Simulation summary

Formula  Space group  Functional  Result  measured
SrIn2P2  R-3m, no. 166  HSE06 with spin–orbit coupling  undoped conductivity over relaxation time (a, 600 K) 0.00016 ×10¹⁸ per Ω m s; undoped conductivity over relaxation time (a, 900 K) 0.0067 ×10¹⁸ per Ω m s; undoped conductivity over relaxation time (c, 600 K) 0.00034 ×10¹⁸ per Ω m s; undoped conductivity over relaxation time (c, 900 K) 0.014 ×10¹⁸ per Ω m s  -
Ca3(BH4)3(BO3)  Cmc21, no. 36  DFT-r2SCAN  volume 10 Å³ per atom  volume 9.69 Å³/atom (298 K, diffraction)